Simulation summary

crystal & symmetry & system & functional & remark & calculated E_gap [eV] & measured \\
\hline
Rb2CuVS4 & Fddd & on the r2SCAN+rVV10 structure & G₀W₀@r2SCAN, plus r2SCAN's shift by spin-orbit coupling & - & 2.48 & - \\
Bi2WO6 & Pca21 & - & PBE+U & - & 2.58 & - \\
zinc-blende InP & F-43m & - & r2SCANh & - & 1.52 & band gap 1.35 eV (sphalerite, at Γ) \\
chalcopyrite As2GeZn & I-42d & geometry optimized with r2SCAN & r2SCAN0 & - & 1.84 & band gap 1.16 eV (thermal gap, extrapolated to 0 K, conductivity) \\
Ba5Ta4O15 & P-3m1 & on the r2SCAN structure & G₀W₀@PBE & - & 4.92 & band gap 4.5 eV (powder, diffuse reflectance) \\
CeOs4P12 & Im-3 & - & optB86b-vdW & - & 0.24 & optical gap 0.3 eV (filled skutterudite, optical) \\
alpha-NbO2 & - & - & r2SCANh & - & 1.38 & band gap 0.88 eV \\
cotunnite-type SrH2 & Pnma & - & MS2 & - & 3.61 & - \\
CoSb2O6 & P42/mnm & - & r2SCANh & - & 1.42 & optical gap 1.82 eV (powder, UV-visible spectroscopy) \\
columbite-type Nb2NiO6 & - & after r2SCAN+U structural relaxation & PBE0 & - & 4.91 & band gap 2.2 eV (columbite-type orthorhombic) \\
sulvanite Cu3NbSe4 & P-43m & - & rVV10 & - & 1.27 & optical gap 2.17 eV (from a Tauc plot for direct transitions, at an unstated temperature, by diffuse reflectance, on a powder) \\
CoGa2O4 & Imma & - & AM05 & - & 0.00 & CoGa2O4 (Fd-3m): optical gap 3.55 eV (single crystal, melt-grown bulk, ellipsometry) \\
KNb3O8 & Cmcm & geometry optimized with r2SCAN & G₀W₀@r2SCAN, plus r2SCAN's shift by spin-orbit coupling & - & 4.59 & optical gap 3.06 eV (solid-state synthesis, photocatalyst powder) \\
Cs2Ge3S8Zn & P21/c & geometry optimized at the r²SCAN+rVV10 level & LC-ωPBE & it relaxed far from the starting structure & 8.26 & Cs2Ge3S8Zn (phase not stated): band gap 3.32 eV \\
pseudo-hollandite Cr5Se8Tl & - & geometry optimized with r2SCAN & HSE & - & 0.89 & - \\
hexagonal perovskite Ba5Nb4O15 & - & geometry optimized with r2SCAN & DD-r2SCANH with spin-orbit coupling & - & 4.90 & optical gap 3.91 eV (at an unstated temperature, from the onset of diffuse reflectance, on a powder) \\
Nd2Zr2O7 & Fd-3m & - & rev-vdW-DF2 & 4f levels left out & 3.51 & - \\
spinel CdEr2S4 & - & - & LDA & 4f levels left out & 0.83 & optical gap 1.8 eV (spinel, approximate, optical absorption) \\
AgCd2GaS4 & Pmn21 & geometry optimized with r2SCAN & G₀W₀@r2SCAN & - & 2.41 & band gap 2.28 eV (single crystal, 297 K, optical absorption edge) \\
orthorhombic Sb2Se3 & - & - & vdW-DF3-opt2 & - & 0.79 & band gap 1.2 eV (300 K) \\
α-GeTe & - & - & HSEsol & - & 0.64 & optical gap 0.8 eV (crystalline, approximate absorption edge, probably Burstein-shifted above the true gap) \\
AlO8Te2V & P21/c & - & HSE06, corrected for spin-orbit coupling & - & 4.29 & band gap 2.9 eV (UV-vis diffuse reflectance) \\
Al3LiN4Sr & P-1 & geometry optimized with r2SCAN & HISS & - & 4.75 & band gap 4.7 eV \\
γ-Ag2O4W & - & - & AM05 & - & 1.62 & band gap 3.21 eV (powder, diffuse reflectance) \\